1T-HfSe₂ (P3̄m1), ultrathin sheet, 1 monolayer by rev-vdW-DF2 -> calculated E_g 0.5 eV; vs experimental value: bulk HfSe2 (P-3m1): band gap = 1.1 eV
MgZn4S5 (Imm2), (100) surface, 3.8 Å film by DFT-PBEsol -> calculated E_g 3.0 eV
CuNbO₃(100) slab (C2/m), slab thickness = 5.1 Å by AM05 -> calculated E_g 1.9 eV; vs experimental value: bulk CuNbO3 (Pc): band gap = 1.57 eV (powder, diffuse reflectance)
ordered Al₀.₇₅Ga₀.₂₅Te₀.₂₅Se₀.₇₅ (Cm) by HSEsol -> calculated E_g 1.6 eV
AgI (F-43m) by DFT (r2SCAN) -> calculated E_g 1.8 eV; vs experimental value: band gap = 2.8 eV (zincblende)
akimotoite (MgSiO3) (R-3), (0001) surface, 9.1 Å film by HSE06@PBE -> calculated E_g 5.6 eV; vs experimental value: bulk MgSiO3 (enstatite, Pbca): band gap = 8.8 eV (300 K, normal-incidence specular reflectance)
Fe₂SbAsS₂(001) slab (P1̄), slab thickness = 10.8 Å by SCAN (remark: doubtful: the gap is so narrow that the bands may be crossed or inverted) -> calculated E_g 0.1 eV
Zn2GeS4 (I-42m) by DFT-PBE -> calculated E_g 2.5 eV
SnSSe (Cm) by hybrid DFT (HSE06) -> calculated E_g 1.4 eV; vs experimental value: SnSSe (alloy, P-3m1): band gap = 1.59 eV (nanostructure, diffuse reflectance)
InGaN2 (R3m), (11-20) surface, 8.5 Å film by HSE06@PBE -> calculated E_g 1.4 eV; vs experimental value: In0.5Ga0.5N (alloy, wurtzite, P63mc): band gap = 1.75 eV (film, 295 K, optical absorption)
Ta₂O₅(010) slab (Pmmn), slab thickness = 13.1 Å by HSE06@PBE -> calculated E_g 2.9 eV; vs experimental value: bulk Ta2O5 (phase not stated): band gap = 4.0 eV
MnRhP₄(110) slab (P2/m), slab thickness = 9.7 Å by DFT (r2SCAN) -> calculated E_g 0.0 eV